compound  space group  system  method  remark  result  experimental value
orthorhombic Pb3ZnSeTe3  No. 38  -  r2SCAN+SOC  -  volume 33 Å³ per atom  -
tetragonal Ca2PtInN  No. 123  -  DFT (PBEsol)  -  volume 20 Å³ per atom  -
tetragonal Cu3BS4  No. 121  -  HSE06 hybrid DFT  -  density of states within about 0.2 eV of the Fermi level 0.505 states/eV per atom  -
trigonal ordered Cs0.5Na0.5CdAs  No. 164  -  r2SCAN meta-GGA  -  formation energy -0.5 eV per atom  -
tetragonal In3Ga2Al2As7  No. 119  -  r2SCAN meta-GGA  -  mean electron effective mass 0.06 electron masses  -
monoclinic ordered Cd0.25Zn0.75WO4  No. 3  (100) biaxial strain, ε = +2%  DFT (PBEsol)  without LO-TO splitting  highest zone-center phonon frequency 874 cm⁻¹  -
rhombohedral Li2NaInCl6  No. 146  -  GW (G0W0@LDA)  -  calculated band gap 6.1 eV  -
monoclinic PdAlTe4  No. 12  (001) biaxial strain, ε = -2.4%  HSE06 hybrid DFT  -  volume 25 Å³ per atom  -
Al4C2SSe  I-4  +1.8% shear strain between [100] and [001]  r2SCAN meta-GGA  -  static dielectric constant 10  -
trigonal RbLiSnCl6  No. 149  (0001) biaxial strain, ε = -1.6%  DD-r2SCANH  -  calculated smallest direct gap 6.743 eV  -
trigonal Mg2CdP2  No. 156  -  SCAN  -  formation energy -0.6 eV per atom  -
monoclinic ordered Ba0.5Sr0.5MoO4  No. 6  (100) biaxial strain, ε = -0.8%  r2SCAN+SOC  -  energy relative to the unstrained cell 0.312 meV/atom; mean in-plane stress, positive in tension -0.384 GPa  -
monoclinic Al2Se2S  No. 8  -  HSE06+D3(BJ)  -  shear modulus (Hill average) 28.47 GPa; Young's modulus (Hill average) 71.46 GPa; highest zone-centre vibration of the computed cell 520.1 cm⁻¹; energy of mixing from Al2Se3 and Al2S3 in the P3m1 structure 5.452 meV/atom; Poisson's ratio (Hill average) 0.255  -
tetragonal NiCuIn4  No. 123  external pressure of 3 GPa  PET-MAD-S 1.6 (machine-learned potential)  -  lowest optical phonon at the zone centre (negative if imaginary) 74.18 cm⁻¹  -
rhombohedral Pd3Sn2S2  No. 166  -  PET-OMat-S (machine-learned potential)  -  elastic constant C44 31.67 GPa; Poisson's ratio (Hill average) 0.323; longitudinal speed of sound in a polycrystal 3.735 km/s; transverse speed of sound in a polycrystal 1.911 km/s; elastic Debye temperature 235.1 K  -
monoclinic ordered CaSn0.5Ge0.5Te2  No. 10  -  B3LYP  -  bulk modulus 38 GPa  -
In2GaAsPSb  Cm  +1.12% shear strain between [100] and [010]  r2SCAN meta-GGA  without LO-TO splitting  highest zone-center phonon frequency 339 cm⁻¹  -
orthorhombic ordered Cs0.25Rb0.75Sr0.5Ca0.5As  No. 42  -  DFT (PBEsol)  -  longitudinal speed of sound in a polycrystal 3.043 km/s; transverse speed of sound in a polycrystal 1.613 km/s; elastic Debye temperature 161.6 K  -
YNi2  Fd-3m  -  HSE06 hybrid DFT  -  volume 15 Å³ per atom  volume = 15.43 Å³/atom (diffraction)
trigonal ordered Ta0.5Nb0.5W2  No. 164  -  DFT (PBEsol)  -  formation energy -0.1 eV per atom  -
Ba3SSe2  C2/c  -  DFT (PBEsol)  -  transverse speed of sound in a polycrystal 2.200 km/s; elastic Debye temperature 224.8 K  -
trigonal CaNi2AgZn2  No. 164  -  DFT (PBEsol)  -  density of states within about 0.2 eV of the Fermi level 0.500 states/eV per atom; shear modulus (Hill average) 34.39 GPa; Young's modulus (Hill average) 89.90 GPa; elastic constant C11 167.3 GPa; elastic constant C12 83.39 GPa; elastic constant C13 50.09 GPa  -
trigonal EuLaZn3In  No. 156  -  HSE03  -  transverse speed of sound in a polycrystal 1.857 km/s; elastic Debye temperature 208.0 K  -
tetragonal Sb2GeS  No. 122  -  r2SCAN meta-GGA  -  density of states within about 0.2 eV of the Fermi level 0.515 states/eV per atom  -
tetragonal CaAg2Sn  No. 123  -  DFT (PBEsol)  -  resistivity times mean free path, ρλ (in the basal plane) 13.59 10⁻¹⁶ Ω m²; resistivity times mean free path, ρλ (along c) 6.814 10⁻¹⁶ Ω m²; Poisson's ratio (Hill average) 0.320; longitudinal speed of sound in a polycrystal 3.689 km/s; transverse speed of sound in a polycrystal 1.898 km/s; elastic Debye temperature 228.0 K  -
cubic Mg6ZrTe8  No. 225  -  PBE0  -  calculated band gap 1.5 eV  -
trigonal BaPtBiO6  No. 149  -  DFT (PBEsol)  without LO-TO splitting  highest zone-center phonon frequency 630 cm⁻¹  -
Co7Ag  Fm-3m  -  HSE06 hybrid DFT  -  volume 13 Å³ per atom  -
CdInAsS  R3m  +1.5% uniaxial strain along [0001], other dimensions held  r2SCAN meta-GGA  -  energy relative to the unstrained cell 1.726 meV/atom; uniaxial stress, positive in tension 1.516 GPa  -
trigonal AlBP2  No. 156  -  HSE06 hybrid DFT  -  formation energy -0.3 eV per atom  -
orthorhombic NbAu  No. 67  -  HSE06 hybrid DFT  -  formation energy -0.1 eV per atom  -
cubic TiTaNbIr  No. 216  (001) biaxial strain, ε = -0.5%  HSE06 hybrid DFT  -  calculated band gap 0.0 eV  -